Calculated properties

r²SCAN+D3(BJ) run on Ga2SSe2 (space group No. 160) finished: formation energy = -0.6 eV per atom
r2SCAN run on Ag2HgSnS3Se (space group No. 6) finished: formation energy = -0.2 eV per atom
LDA run on M'-LuTaO4 (space group No. 13) (remark: doubtful: it includes the strain energy of another functional's geometry) finished: formation energy = -3.6 eV per atom
r2SCAN run on WSiC2 (space group No. 186) finished: formation energy = 0.3 eV per atom
optB88-vdW run on BaCaSbH (space group No. 186) finished: formation energy = -1.0 eV per atom
r2SCAN run on Cs3KRb2S6 (space group Imm2) (remark: doubtful: it includes the strain energy of another functional's geometry) finished: formation energy = -1.1 eV per atom
PBEsol run on NiAgCu6 (space group Pmm2) finished: formation energy = 0.1 eV per atom
PET-OMAD-S (machine-learned potential) run on Cu2HgPbS3Se (space group No. 8) finished: formation energy = -0.2 eV per atom
HSE06 run on CuPtAgAl (space group F-43m) finished: formation energy = -0.2 eV per atom
AM05 run on NaLaIn2Cl6 (space group No. 146) finished: formation energy = -1.7 eV per atom
r2SCAN run on ordered Cs0.5K0.5NaTe (space group No. 119) finished: formation energy = -1.2 eV per atom
vdW-DF run on Sr2ScAgO6 (space group No. 225) (remark: doubtful: it includes the strain energy of another functional's geometry) finished: formation energy = -2.2 eV per atom
AM05 run on Pt3Al (space group I4/mcm) (remark: doubtful: it includes the strain energy of another functional's geometry) finished: formation energy = -0.7 eV per atom [observed: Pt3Al (P4/mbm): formation enthalpy -280 kJ/mol (quoted from the de Boer 1988 and Pretorius 1991 compilations)]
BEEF-vdW run on Ca3Ta2O3S4 (space group No. 173) finished: formation energy = -2.2 eV per atom
LDA run on InSeS (space group No. 12) (remark: doubtful: it includes the strain energy of another functional's geometry) finished: formation energy = -0.5 eV per atom
LDA run on NaZn2AlSe4 (space group No. 1) (remark: doubtful: it includes the strain energy of another functional's geometry) finished: formation energy = -0.8 eV per atom